First-principles data

According to r²SCAN, monoclinic Hf2W4Al3C3 [C2/c] has a calculated band gap with SOC of 0.00 eV.
According to r²SCAN, trigonal Cr3NiSb4 [P-3m1] has a calculated band gap with SOC of 0.00 eV.
According to r²SCAN, hexagonal AuNbS2 [P-6m2] has a calculated band gap with SOC of 0.00 eV.
At the r2SCAN+rVV10 level, tetragonal Ba2IrNSe [P4/mmm] shows a calculated band gap with SOC of 0.00 eV.
At the HSE06 level, monoclinic La4SnAs2S [P2/m] shows a calculated band gap with SOC of 0.00 eV.
According to r²SCAN, HfZrPd3 [C2/m] has a calculated band gap with SOC of 0.00 eV.
At the HSE06 level, monoclinic RbKBiO3 [C2/c] shows a calculated band gap with SOC of 0.00 eV.
At the HSE06 level, monoclinic ordered Y3IrTe1.5Se0.5 [C2/m] shows a calculated band gap with SOC of 0.00 eV.
In experiments on CeAgSb2 (P4/nmm), the band gap is 0 eV (a metal, no gap). At the r2SCAN+rVV10 level, tetragonal CeAgSb2 [P4/nmm] shows a calculated band gap with SOC of 0.00 eV.
According to HSE06, tetragonal BaSc2Bi2O [P4/mmm] has a calculated band gap with SOC of 0.00 eV.
According to HSE06, monoclinic K3SnAs3 [Cm] has a calculated band gap with SOC of 0.00 eV.
According to r²SCAN, tetragonal La2Ir4ZnSi3 [P-4m2] has a calculated band gap with SOC of 0.00 eV.